Calculated properties

According to LAK, cubic Ni1 Sb1 Ti1 in F4̄3m has a volume of 18 Å3/atom. Measurements on Ni1 Sb1 Ti1 (F-43m) find a volume of 16.92 Å³/atom (diffraction).